DFT results

r2SCAN run on La3Na2PS4 (space group R-3m) finished: volume = 26.6 Å³/atom
r2SCAN+rVV10 run on RhAuRb2Cl6 (space group Fm-3m) finished: calculated density = 4.59 g/cm^3, signed distance to the hull of all other phases (positive above) = 79 meV atom⁻¹, cohesion energy = 3.23 eV/atom
r2SCAN+U run on Co2F7 (space group Cm) finished: calculated density = 3.54 g/cm^3, signed distance to the hull of all other phases (positive above) = 73 meV atom⁻¹
HSE06 run on beta-lutetium disilicate finished: calculated band gap = 6.54 eV [observed: optical gap = 7.15 eV (10 K, exciton peak in synchrotron VUV luminescence excitation)]
PBE run on SnZrPd2 (space group Fm-3m) finished: calculated band gap = 0.00 eV
HSE06 run on NaLi3S2O8 (space group C2) finished: calculated band gap = 7.59 eV
r2SCAN run on In2Pd6B (space group I4/mmm) finished: formation enthalpy = -0.46 eV/atom
r2SCAN run on Lu3O6B (space group Pnma) finished: volume = 12.1 Å³/atom
diffusion Monte Carlo on cohesion (with LDA's fixed nodes) run on hexagonal Na3Sb (space group P63/mmc) finished: E_coh (DMC) = 2.05 eV/atom
HSE06 with spin-orbit coupling run on In2HgSeS3 (space group R-3m) finished: offset of the lowest direct bandgap above the fundamental bandgap (HSE06 hybrid functional with spin–orbit interaction) = 0.06 eV, spin–orbit lowering of the HSE06 gap E_g = 0.05 eV
r2SCAN run on W4Co3N8 (space group P6_3/mmc) finished: formation enthalpy = -0.32 eV/atom
r2SCAN+rVV10 run on Li5GeN3 (space group C2/m) finished: formation enthalpy = -0.65 eV/atom
r2SCAN run on Cd6Ag2Pt9Ba2 (space group R-3m) finished: volume = 19.7 Å³/atom
PBE run on PtGd (space group Pnma) finished: bulk modulus K = 98 GPa
r2SCAN run on KCaP (space group P63/mmc) finished: bulk modulus K = 38 GPa
r2SCAN run on Al4Ba3O9 (space group C2) finished: calculated density = 4.20 g/cm^3, signed distance to the hull of all other phases (positive above) = 49 meV atom⁻¹, cohesion energy = 6.10 eV/atom
r2SCAN run on Ga2ZnGeN4 (space group I-4) finished: ε_∞ (r2SCAN) = 5.55
PBE+U run on FeBa2SbO6 (space group Cmmm) finished: largest atomic magnetic moment = 3.80 μB, spontaneous magnetization = 0.00 T, FM stabilisation energy against the most favourable competing order = -203 meV per magnetic atom
r2SCAN+rVV10 run on NaLuSi2O8H4 (space group C2) finished: formation enthalpy = -2.36 eV/atom
r2SCAN run on Mo2Lu2C3 (space group C2/m) finished: formation enthalpy = -0.45 eV/atom
r2SCAN run on NaGaGe (space group P63/mmc) finished: volume = 23.4 Å³/atom
r2SCAN run on TlNaS2 (space group I-42d) finished: calculated band gap = 1.46 eV
PBE run on VCsOS2 (space group Pbcm) finished: calculated density = 2.85 g/cm^3, cohesion energy = 4.48 eV/atom
r2SCAN+rVV10 run on Mn2NaCsAs2 (space group P4/nmm) finished: calculated E_g^dir = 0.97 eV
r2SCAN+U fit to orders, mean field run on rutile manganous fluoride (space group P4_2/mnm), transition: Néel finished: molecular-field Néel point (fit to ordered spin states) = 77 K
HSE06 run on cubic lanthanum scandium oxide finished: calculated band gap = 4.19 eV [observed: LaScO3 (Pnma): band gap = 6.0 eV (onset of optical conductivity)]
r2SCAN run on SnYLi (space group P6_3mc) finished: calculated band gap = 0.00 eV
r2SCAN+rVV10 run on SnNaRbSe2 (space group Pnma) finished: formation enthalpy = -1.03 eV/atom
r2SCAN run on LiAgGa2S4 (space group I-4) finished: formation enthalpy = -0.91 eV/atom
r2SCAN run on CsFe2P2O8 (space group I-4) finished: formation enthalpy = -2.14 eV/atom
r2SCAN+U run on distorted trirutile Ta2CrO6 finished: largest altermagnetic band splitting = 0.09 eV, avg. altermagnetic splitting ΔE_avg = 0.022 eV, energy by which the lowest altermagnetic ordering is favored over its best non-AM competitor = 1.2 meV per magnetic atom
r2SCAN run on CsBiAlF7 (space group P3) finished: formation enthalpy = -3.19 eV/atom